Simulation summary

layered LiNiO2 (R-3m), at 5 GPa
functional: PBE
lattice parameter along the a axis: 2.867 angstrom
c: 13.95 angstrom
ρ: 4.898 g/cc
average nearest-neighbor distance ⟨d$_{NN}$⟩: 1.992 angstrom
Li-site bond length averaged over the 6 nearest neighbours: 2.089 angstrom
experiment: LiNiO2 (R-3m) at ambient pressure: density 4.78 g/cm³; LiNiO2 (α-NaFeO2 type, R-3m) at ambient pressure: a = 2.878, c = 14.19 Å

In2O2ClBr (Pmm2)
functional: PBE+D3(BJ)
lowest optical-branch frequency at the BZ center (negative for an imaginary mode): 51.90 cm^-1
relative permittivity ε$_r$ (electronic contribution, averaged over directions): 3.947

Mo3WS8 (Imm2), -2% biaxial strain in the (010) plane
functional: rev-vdW-DF2
energy relative to the unstrained structure: 13.33 meV/atom
half-trace of the in-plane stress tensor (compression negative): -5.956 GPa

CsTlCl$_3$ (Fm$\bar{3}$m)
functional: HSE06
calculated direct gap E$_g$,dir: 2.330 eV

LiCaAlAs2 (Pmmm)
functional: PBE+SOC
calculated E$_g$: 0.00 eV

orthorhombic MgSiN$_2$, (010)-plane biaxial strain: +2.4%, cell clamped out of plane
functional: PBEsol
energy relative to the unstrained structure: 14.41 meV/atom
half-trace of the in-plane stress tensor (compression negative): 8.670 GPa

CoPd (P3m1)
functional: PBE
DOS within ~0.2 eV of E$_F$: 1.034 states/eV per atom
spin polarization around the Fermi energy: -69.87 %
largest atomic spin magnetic moment: 2.044 μB
experiment: CoPd (alloy, Fm-3m): ordered moment 2 μB (for Co, neutron diffuse scattering)

Ta$_5$MoC$_3$N$_3$ (P3m1), under uniaxial strain of +1% in the [11$\bar{2}$0] direction
functional: LDA
average volume per atom: 10.4 Å³ per atom

Ga$_2$AlP$_2$Sb (Imm2), -1.5% isotropic strain within the (001) plane
functional: PBEsol
average volume per atom: 22.5 Å³ per atom

PbGePAs (R3m), at a pressure of 2 GPa
functional: PBE+D3(BJ)
relative volume change: -6.102 %

CuInS$_2$ (R3m)
functional: PBEsol
remark: doubtful: it includes the strain energy of another functional's geometry
energy relative to the I$\bar{4}$2d phase: 59.52 meV/atom

AlBP2 (P-3m1)
functional: r2SCAN+rVV10
DOS within ~0.2 eV of E$_F$: 0.299 states/eV per atom

Li2AgAl (F-43m)
functional: rev-vdW-DF2
average volume per atom: 15.7 Å³ per atom
experiment: volume 16.00 Å³/atom (diffraction)

Ru$_3$C (Cmcm), at a pressure of 6 GPa
functional: PBE
DOS within ~0.2 eV of E$_F$: 0.931 states/eV per atom

HfSi2O6 (C222), +1.2% shear strain between [100] and [001]
functional: HSE06@PBE
calculated direct gap E$_g$,dir: 6.961 eV

Sr2TiSnO6 (Fm-3m), at 1.5 GPa
functional: vdW-DF-C09
average volume per atom: 12.6 Å³ per atom

galena (PbS)
functional: PBEsol
average volume per atom: 25.7 Å³ per atom
experiment: volume 25.98 Å³/atom (200 K, diffraction)

BiAlO$_3$ (R$\bar{3}$), at a pressure of 4.5 GPa
functional: PET-OMat-S (machine-learned potential)
average volume per atom: 13.2 Å³ per atom

CdSn$_2$ZnO$_4$ (Imm2)
functional: rev-vdW-DF2
ΔE$_f$: -1.21 eV atom⁻¹

ordered Sr0.5Ca0.5O (P-6m2), in the unit cell of BaCaO2
functional: HSE06@PBE
calculated direct gap E$_g$,dir: 4.337 eV

BCT-ZnO, +1% isotropic strain within the (001) plane
functional: PBEsol
remark: without LO-TO splitting
maximum zone-center phonon frequency (no LO-TO splitting): 571 cm^-1
experiment: unstrained ZnO (P63mc): highest zone-centre phonon 551.7 cm⁻¹ (single crystal, 10 K, inelastic neutron scattering)

CsCdBr$_3$ (Pm$\bar{3}$m), at the lattice parameters of CsPbBr$_3$
functional: PBEsol
Hill-averaged Poisson ratio: 0.199
polycrystalline longitudinal sound velocity: 2.070 km/s
polycrystalline transverse sound velocity: 1.269 km/s
θ$_D$ from elastic constants: 121.6 K

Ta5N6 (P63/mcm), +1% uniaxial strain along [11-20], other dimensions held
functional: PBE
average nearest-neighbor distance ⟨d$_{NN}$⟩: 2.158 angstrom
shortest N nearest-neighbour distance: 2.142 angstrom
maximum first-shell bond length around nitrogen: 2.214 angstrom

AuIn$_2$ (Fm$\bar{3}$m)
functional: LDA
DOS within ~0.2 eV of E$_F$: 0.335 states/eV per atom
average band velocity magnitude at E$_F$: 11.79 10⁵ m/s

In$_2$GaN$_3$ (P$\bar{3}$m1), +2.25% isotropic strain within the (10$\bar{1}$0) plane
functional: PET-OMAD-S (machine-learned potential)
energy relative to the unstrained structure: 11.00 meV/atom
half-trace of the in-plane stress tensor (compression negative): 6.633 GPa

anatase TiO2 (I41/amd)
functional: SevenNet-l3i5+D3(BJ) (machine-learned potential)
average volume per atom: 11.5 Å³ per atom
experiment: volume 11.35 Å³/atom (298 K, diffraction)

Ag$_3$AuCu$_2$Sn$_2$ (Pm), +1.5% isotropic strain within the (010) plane
functional: PBEsol
lattice parameter along the a axis: 5.932 angstrom
lattice parameter b: 4.452 angstrom
c: 5.957 angstrom
ρ: 10.71 g/cc
average nearest-neighbor distance ⟨d$_{NN}$⟩: 2.751 angstrom
shortest Ag nearest-neighbour distance: 2.693 angstrom

ordered In$_{0.5}$Ga$_{0.5}$Te, 2D sheet
functional: PBE0@PBE
remark: doubtful
E$_{vac}$ − E$_{CBM}$: 3.36 eV

CuBiSCl$_2$ (Cmcm), under uniaxial strain of -3% in the [010] direction
functional: PBE
lowest optical-branch frequency at the BZ center (negative for an imaginary mode): -36.91 cm^-1

Ge$_3$S$_2$Se (I4/mmm)
functional: PET-MAD-S 1.6 (machine-learned potential)
lowest optical-branch frequency at the BZ center (negative for an imaginary mode): -140.2 cm^-1

BaRu$_2$P$_2$ (I4/mmm), at the lattice parameters of BaRu$_2$As$_2$
functional: PBE
average nearest-neighbor distance ⟨d$_{NN}$⟩: 2.607 angstrom
P-site bond length averaged over the 4 nearest neighbours: 2.365 angstrom

cubic perovskite SrHfO$_3$
functional: PET-MAD-S 1.6+D3(BJ) (machine-learned potential)
incompressibility: 170 GPa